Formula; Space group; Case; experiment; Functional; Remark; Result
MgPd5Al4; P4/mmm, #123; -; -; DFT-HSE06; doubtful: it includes the strain energy of another functional's geometry; formation energy -1.0 eV/atom
WMoTaC3; P-6, #174; at the lattice parameters of WMoCrC3; -; vdW-DF3-opt2; -; density of states within about 0.2 eV of the Fermi level 0.332 states/eV per atom
NaH3N3C3O3Cl; R3m, #160; biaxial ε∥ = -1.5%, (0001) plane; -; DFT-PBEsol; -; calculated band gap 4.8 eV
Cd2SiSeS3; P1, #1; -; -; r2SCAN+D4; -; calculated band gap 2.3 eV
ZnTe (zinc telluride); F-43m, #216; -; static permittivity = 9.67 (sphalerite); DFT-PBEsol; doubtful; static dielectric constant 12
calcium ferrite-type strontium indate; -; biaxial ε∥ = -1%, (010) plane; -; DFT-r2SCAN; without LO-TO splitting; highest zone-center phonon frequency 615 cm-1
Hf2MoPt; Fm-3m; -; -; DFT-HSE06; -; lowest optical phonon at the zone centre (negative if imaginary) 132.1 cm⁻¹
Ge3Si3C2; Pmm2, #25; -; -; DFT-r2SCAN; -; "lattice constant a 3.522 Å; lattice constant b 3.561 Å; lattice constant c 10.10 Å; density 4.274 g/cm³; mean distance to the nearest neighbour 2.136 Å"
KLiSO4 (potassium lithium sulfate); F-43m, #216; -; -; MACE-MPA-0 (machine-learned potential); -; formation energy -2.0 eV/atom
Ga4AlSb4As; I-4m2, #119; -; -; DFT-r2SCAN; -; mean electron effective mass 0.04 m_e
Cs2NaInBr4; P2/m, #10; -; -; DFT-r2SCAN; without LO-TO splitting; highest zone-center phonon frequency 118 cm-1
LaTaNbCu2; I-4m2, #119; -; -; DFT (LDA); -; density of states within about 0.2 eV of the Fermi level 1.298 states/eV per atom
Fr2Ga2P2O; C2/m, #12; -; -; DFT-HSE06; -; calculated smallest direct gap 1.887 eV
Sn2GeSi7; R3m; -; -; HSE12s+SOC; -; calculated band gap 0.5 eV
Sc3SiTe2; Immm, #71; -; -; WC; -; density of states within about 0.2 eV of the Fermi level 0.419 states/eV per atom
LaGaO2S; P4mm, #99; -; -; DD-r2SCANH; -; calculated smallest direct gap 3.375 eV
BaCaMg2; P4/mmm, #123; -; -; DFT-r2SCAN; -; bulk modulus 20 GPa
Mg3CdO4; Pmmm, #47; +1.5% axial strain in the [100] direction; -; DFT-r2SCAN; -; "longest distance from Mg to its first shell of neighbours 2.240 Å; mean transverse strain -0.322 %"
Ag5InO4; P2/m, #10; -; -; DFT (LDA); -; density of states within about 0.2 eV of the Fermi level 0.405 states/eV per atom
NaGaO2 (sodium gallate); I-42d, #122; biaxial ε∥ = -1%, (100) plane; -; DFT-r2SCAN; without LO-TO splitting; highest zone-center phonon frequency 741 cm-1
Mg2CdZnO4; Pmmm; -; -; r2SCAN+rVV10; -; "transverse speed of sound in a polycrystal 3.899 km/s; elastic Debye temperature 592.0 K"
rhombohedral lanthanum gallate; R-3c, #167; +2.4% axial strain in the [1-100] direction; unstrained LaGaO3 (Pnma): band gap = 4.4 eV; DFT-HSE06; -; calculated smallest direct gap 5.397 eV
RuC4O4; Ibam; -; -; PBEsol+DMFT; -; "largest lasting moment of a d shell in the paramagnet 0.000 μB; largest instantaneous moment of a d shell 1.407 μB"
SrSn2TeS2; C2, #5; -; -; MACE-MPA-0 (machine-learned potential); doubtful: the cell and its end members may not have kept one structure; energy of mixing from SrSn2Te3 and SrSn2S3 in the Immm structure 21.77 meV/atom
Zn3PCl2I; Pm; -; -; TASK; -; mean electron effective mass 0.35 m_e
NaK2I3; I4/mmm, #139; -; -; DFT (LDA); -; lowest optical phonon at the zone centre (negative if imaginary) 22.79 cm⁻¹
Zr3SSe3Te2; P3m1, #156; -; -; DFT (LDA); doubtful: it includes the strain energy of another functional's geometry; formation energy -1.2 eV/atom
AuZn2Ga; R3m, #160; -; -; DFT-r2SCAN; -; resistivity times mean free path, ρλ (along c) 10.75 10⁻¹⁶ Ω m²
NiWP2; P63/mmc, #194; -; -; PET-OMat-S (machine-learned potential); -; formation energy -0.4 eV/atom
Ta2Pd; P4/nmm, #129; +2.25% shear deformation between [001] and [100]; -; DFT-HSE06; -; calculated band gap 0.0 eV
Sr4PbS5; I4/m; -; -; DFT-PBEsol; -; volume 26 Å³/atom
Cd2SSe; Pmn21, #31; -; -; DFT-PBEsol; -; "lowest optical phonon at the zone centre (negative if imaginary) 38.17 cm⁻¹; mean lattice thermal conductivity at 300 K 8.226 W/(m K); mean lattice thermal conductivity at 300 K with a single isotope of each element 8.447 W/(m K)"